Simulation summary

BiNi₅O₈ in R-3m | DFT-r2SCAN | net magnetic moment μ 0.07 μB per atom
Ni₂Cu₃MnO₆ in P-3m1 | PBE+U | net magnetic moment μ 0.50 μB per atom
perovskite-type Mn₄C in Pm-3m, lattice parameters set to Mn₄N values | DFT-r2SCAN | net magnetic moment μ 2.68 μB per atom
FeZn3Cr8O16 in Pmm2 | PBE+U | net magnetic moment μ 0.14 μB per atom
Bi2RuCoO6 in C2/m, at 3 GPa | DFT-PBEsol (remark: doubtful) | net magnetic moment μ 0.07 μB per atom
TaVSe₄ in P-6m2, -2% (0001) biaxial strain | DFT-PBE | net magnetic moment μ 0.16 μB per atom
MnCoP in P-62m, +2.4% biaxial strain in the (0001) plane, other dimensions held | DFT-PBE | net magnetic moment μ 1.03 μB per atom; vs experimental value: unstrained MnCoP (Pnma): net moment = 1.01 μB/atom (from the magnetisation)
Mg23Gd6C in Fm-3m | PBE+U | net magnetic moment μ 1.50 μB per atom
RuHfSr₂O₆ in I4/m | PW91 | net magnetic moment μ 0.20 μB per atom
MnS in R-3m | DFT-r2SCAN | net magnetic moment μ 0.00 μB per atom
CoGe in Pm-3m, lattice parameters set to RuGe values | DFT (LDA) | net magnetic moment μ 0.36 μB per atom
Cd₃Mn in P4/mmm | DFT-PBEsol | net magnetic moment μ 0.00 μB per atom
Mn3Se2 in P4mm, +2.25% shear strain between [100] and [001] | WC | net magnetic moment μ 1.52 μB per atom
BaMn2HfO6 in R3 | DFT-r2SCAN | net magnetic moment μ 0.20 μB per atom
CuZn3O4 in C2/m, -0.5% biaxial strain in the (001) plane | DFT (LDA) | net magnetic moment μ 0.11 μB per atom
AlRuBi₂O₆ in Fm-3m, pressure: 4 GPa | DFT-PBEsol (remark: doubtful) | net magnetic moment μ 0.05 μB per atom